Calculations on Ca1 Hf2 Li2 N4 [R-3m] with HSE06 yield a calculated band gap of 2.05 eV.
Calculations on Al2 Ca4 Ga4 O14 [Cm] with HSE06 yield a calculated band gap of 4.46 eV.
Calculations on Be5 Cd2 Hg3 Te10 [Pna21] with r2SCAN+rVV10 yield a calculated band gap of 1.70 eV.
With r²SCAN, we obtain for InReO5 [I-4] a calculated band gap of 2.14 eV.
Calculations on Hf1 O32 Sc15 Tl1 Zn7 [Cm] with r2SCANh yield a calculated band gap of 2.82 eV.
Calculations on As4 In2 Mg1 Sn1 [I-4] with HSE06 yield a calculated band gap of 0.78 eV.
In experiments on SiC (F-43m), the band gap is 2.2 eV (β (cubic, diamond-type)). Calculations on 3C-SiC with HSE06 yield a calculated band gap of 2.23 eV.
With HSE06, we obtain for Ac3AsS3 [R3c] a calculated band gap of 1.77 eV.
Calculations on In2 Li9 N5 [P-1] with HSE06 yield a calculated band gap of 2.29 eV.
With r2SCANh, we obtain for As1 Os1 P1 [Pmn21] a calculated band gap of 1.37 eV.
With r2SCAN+rVV10, we obtain for I2 Mg2 Sn1 Te2 [R-3m] a calculated band gap of 0.85 eV.
Calculations on Al1 Cl4 In1 [Pnma] with HSE06 yield a calculated band gap of 4.91 eV.
Experimentally, B1 La1 S3 (Pna21) has a band gap of 3.18 eV. With r²SCAN, we obtain for B1 La1 S3 [Pna21] a calculated band gap of 2.78 eV.
With HSE06, we obtain for Hf1 O8 Ta2 Zn1 [P2] a calculated band gap of 5.49 eV.
With PBEsol, we obtain for Mo3 Os1 Pt2 [Pmma] a calculated band gap of 0.00 eV.
With HSE06, we obtain for Cr1 Mg1 N2 [R-3m] a calculated band gap of 0.21 eV.
Calculations on BeCHF2 [P-3m1] with HSE06 yield a calculated band gap of 3.92 eV.
With rev-vdW-DF2, we obtain for Cu2WTe4 [I-42m] a calculated band gap of 0.57 eV.
With HSE06, we obtain for Mo1 O7 Po2 [Pmn21] a calculated band gap of 4.26 eV.
With r²SCAN, we obtain for In1 Pd6 Zr3 [P4/mmm] a calculated band gap of 0.00 eV.
Calculations on Al2 Ba1 Te4 [I422] with HSE06 yield a calculated band gap of 2.24 eV.
Calculations on Cd2AlTaO6 [R-3] with DD-r2SCANH with spin-orbit coupling yield a calculated band gap of 4.81 eV.
With r²SCAN, we obtain for Au1 Er5 Pd2 [Pnma] (remark: 4f levels left out) a calculated band gap of 0.00 eV.
With r²SCAN, we obtain for Cu2MnN2 [R-3m] a calculated band gap of 0.00 eV.
Calculations on LuIn3O6 [Ia-3] with HSE06 yield a calculated band gap of 3.17 eV.
Experiment gives AgInS2 (I-42d) a band gap of 1.87 eV (300 K). With HSE06, we obtain for tetragonal AgInS2 a calculated band gap of 1.48 eV.
With r²SCAN, we obtain for Ba1 Fe1 Ge3 Mn4 [P4/mmm] a calculated band gap of 0.00 eV.
Calculations on Al1 As2 Cd2 Ga1 S2 [P21] with r²SCAN yield a calculated band gap of 1.61 eV.
With HSE06, we obtain for InAlTe2 [P63mc] a calculated band gap of 1.29 eV.
Calculations on Be3Hg2Si5As10 [I-4] with HSE06 with spin-orbit coupling yield a calculated band gap of 1.54 eV.
Calculations on O12 Si4 Sr2 Th1 [P4/nbm] with PBEsol yield a calculated band gap of 4.74 eV.
With PBEsol, we obtain for W2OsN [P-6m2] a calculated band gap of 0.00 eV.